Simulation summary

Q: What does PBEsol give for cubic ordered Al<sub>0.75</sub>Ga<sub>0.25</sub>P (P-43m) (-1.5% uniaxial strain along [001])?
A: The lowest optical phonon at the zone centre (negative if imaginary) is 111.6 cm⁻¹, the mean electronic relative permittivity is 8.885 and the long-wavelength refractive index (mean over directions) is 2.981.

Q: What does MACE-MPA-0 (machine-learned potential) give for cubic GaNb<sub>6</sub>Pb (Pm-3)?
A: The shear modulus (Hill average) is 62.18 GPa, the Young's modulus (Hill average) is 160.7 GPa, the elastic constant C11 is 220.6 GPa, the elastic constant C12 is 83.38 GPa, the elastic constant C44 is 58.23 GPa and the Poisson's ratio (Hill average) is 0.292.

Q: What does PBEsol give for a 2D slab of ordered In<sub>0.5</sub>Ga<sub>0.5</sub>Te (remark: doubtful)?
A: The electron affinity is 3.97 eV.

Task: estimate the PBE result for trigonal CInSnV (P3m1).
Answer: lattice constant a 3.486 Å, lattice constant c 7.593 Å, density 6.160 g/cm³, mean distance to the nearest neighbour 2.159 Å, shortest distance from Sn to its first shell of neighbours 2.874 Å and longest distance from Sn to its first shell of neighbours 2.896 Å

Task: estimate the PBEsol result for a 2D slab of NiTe.
Answer: density of states within about 0.2 eV of the Fermi level 0.994 states/eV per atom

Q: What does PBEsol give for tetragonal ordered Hf<sub>0.5</sub>Zr<sub>0.5</sub>Ga<sub>3</sub> (I4mm)?
A: The energy of formation is -0.50 eV/atom.

Q: What does PBEsol give for W?
A: The density of states within about 0.2 eV of the Fermi level is 0.455 states/eV per atom, the mean Fermi velocity is 8.165 10⁵ m/s, the shear modulus (Hill average) is 156.2 GPa, the Young's modulus (Hill average) is 404.0 GPa, the elastic constant C11 is 545.5 GPa and the elastic constant C12 is 215.8 GPa.
Experimentally, it has a shear modulus of 160.6 GPa (bcc), a Young's modulus of 410 GPa (bcc), a C11 of 523.5 GPa (295 K, ultrasonic interferometry) and a C12 of 203 GPa (cubic, single crystal, 298 K).

Task: estimate the PBEsol result for hexagonal FeLaNi<sub>4</sub> (P-6m2) (+1.2% biaxial strain in the (11-20) plane).
Answer: density of states within about 0.2 eV of the Fermi level 1.027 states/eV per atom, spin polarisation near the Fermi level -58.84 %, largest spin moment on one atom 2.539 μB, energy relative to the unstrained cell 2.948 meV/atom and mean in-plane stress, positive in tension 2.902 GPa
Measurements on unstrained FeLaNi4 (alloy, P6/mmm) find an ordered moment of 2.11 μB (for Fe, 20 K, neutron powder diffraction).

Q: What does GFN1-xTB (tight binding) give for trigonal ordered In<sub>0.5</sub>Ga<sub>0.5</sub>As (P3m1)?
A: The lowest optical phonon at the zone centre (negative if imaginary) is 12.58 cm⁻¹.

Q: What does HSE06 give for tetragonal AsGaInP (P-4m2)?
A: The computed smallest direct gap is 0.999 eV.

Task: estimate the LDA result for rhombohedral AlGa<sub>2</sub>InO<sub>6</sub> (R3) (-1.2% biaxial strain in the (0001) plane).
Answer: computed band gap 2.76 eV

Q: What does mBJ give for rhombohedral Bi<sub>2</sub>O<sub>6</sub>PbRu (R32) (at 6 GPa)?
A: The hole mass (harmonic mean over directions) is 1.415 m_e and the largest spin moment on one atom is 1.517 μB.

Task: estimate the r²SCAN result for orthorhombic I<sub>2</sub>OTeV<sub>2</sub> (Pmm2).
Answer: density of states within about 0.2 eV of the Fermi level 0.912 states/eV per atom

Q: What does LDA give for hexagonal PSbScV (P6<sub>3</sub>mc) (at 20 GPa) (remark: doubtful)?
A: The density of states within about 0.2 eV of the Fermi level is 0.242 states/eV per atom.

Task: estimate the PBEsol result for HfTiV2O8 (Cm).
Answer: net moment 0.17 μB/atom

Task: estimate the TPSS result for a 2D slab of GeSe<sub>6</sub>Sn<sub>2</sub>.
Answer: hole mass (harmonic mean over directions) 0.335 m_e

Task: estimate the PBE0@PBE result for trigonal BaCaMgO<sub>8</sub>Si<sub>2</sub>Sr (P3m1) (+3% uniaxial strain along [0001]).
Answer: computed band gap 7.01 eV

Q: What does PBEsol give for ScAlN2 (R-3m) (+1% biaxial strain in the (10-10) plane)?
A: The lattice constant c is 14.83 Å, the density is 4.198 g/cm³, the mean distance to the nearest neighbour is 2.102 Å, the shortest distance from N to its first shell of neighbours is 2.072 Å, the longest distance from N to its first shell of neighbours is 2.205 Å and the strain normal to the (10-10) plane is -0.506 %.

Task: estimate the r²SCAN result for body-centered cubic Ti.
Answer: density of states within about 0.2 eV of the Fermi level 2.208 states/eV per atom, mean Fermi velocity 2.965 10⁵ m/s and energy relative to the fcc structure 65.10 meV/atom

Task: estimate the WC result for trigonal CdPbS<sub>2</sub> (P3m1) (at 0.5 GPa).
Answer: computed band gap 1.11 eV

Q: What does PBE give for rhombohedral IrLi<sub>2</sub>O<sub>6</sub>Os (R-3)?
A: The density of states within about 0.2 eV of the Fermi level is 0.438 states/eV per atom.

Task: estimate the PBE result for monoclinic AlInN<sub>3</sub>Sc (Cm) (Cm order with 57% unlike pairs).
Answer: computed band gap 1.77 eV

Task: estimate the PBEsol result for cubic BaO<sub>3</sub>Zr (at 6 GPa).
Answer: mean electron mass 0.44 m_e

Q: What does r²SCAN give for orthorhombic ordered Sn<sub>0.5</sub>Ge<sub>0.5</sub>Se (Pmn2<sub>1</sub>)?
A: The computed smallest direct gap is 0.970 eV.